ClCs$_{5}$ORb$_{2}$ (space group Cmc2$_{1}$) | r2SCAN+rVV10 | occupation n_3p per Cl atom: 5.8 | barycentre of the filled part of the Cl 3p band referenced to the Fermi energy: -5.13 eV
iron monoaluminide (FeAl) (space group P4/mmm) | r2SCAN | slope of ln(magnetic moment) vs. ln(volume): 1.70 | inverse volume compressibility: 103 GPa [experiment: FeAl (B2, Pm-3m): bulk modulus = 152 GPa]
LaCdTl (space group P63/mmc) | r2SCAN | EFG V$_{zz}$ (La): -1.03 ×10²¹ V/m² | asymmetry parameter η of the La EFG tensor: 0.00 | La quadrupolar coupling magnitude: 5.15 MHz | highest zero-field quadrupole resonance frequency of the La nuclei: 1.10 MHz | EFG V$_{zz}$ (Cd): 9.80 ×10²¹ V/m² | asymmetry parameter η of the Cd EFG tensor: 0.00
CeCl5Pm (space group P21/m, no. 11) | r2SCAN+U | electron effective mass m*: 19.00 m0
RbCrGe2Cl8 (space group P-3) | r2SCAN+U+rVV10 shifted to the HSE06 gap | static refractive index n(0): 1.98 | ε$_{∞}$: 3.92 | index of refraction at 589 nm: 2.05 | optical birefringence (λ → ∞): 0.044 | birefringence (λ = 589 nm): 0.063 | Abbe number: 18
Hf4NbN5 (space group I4/m) | r2SCAN | volume: 11.4 Å3/atom
CoLaNP (space group P4/nmm) | r2SCAN | N quadrupolar coupling magnitude: 1.10 MHz | highest zero-field quadrupole resonance frequency of the N nuclei: 0.823 MHz
Ga$_{4}$NaNdSe$_{8}$ (space group Fddd) | r2SCAN+rVV10 | volume: 25.1 Å3/atom [experiment: volume = 25.09 Å³/atom (293 K, diffraction)]
lithium hexafluoroplatinate(IV) (Li$_{2}$PtF$_{6}$) (space group P4$_{2}$/mnm) | r2SCAN | electron eff. mass (ab plane): 1.7 m0
Ag$_{3}$Bi$_{4}$Y$_{3}$ (space group I$\bar{4}$3d) | r2SCAN+rVV10 | distance between the nearest silver and bismuth atoms: 2.84 Å | distance between the nearest yttrium and silver atoms: 3.09 Å
InMg$_{6}$Pd$_{5}$ (space group Immm) | r2SCAN | average volume of magnesium atoms by Bader partitioning: 5.7 Å^3 | average volume of palladium atoms by Bader partitioning: 27.6 Å^3 | average volume of indium atoms by Bader partitioning: 27.1 Å^3
Co$_{4}$MgZn$_{8}$ (space group I4/mmm) | r2SCAN | density: 7.33 g/cc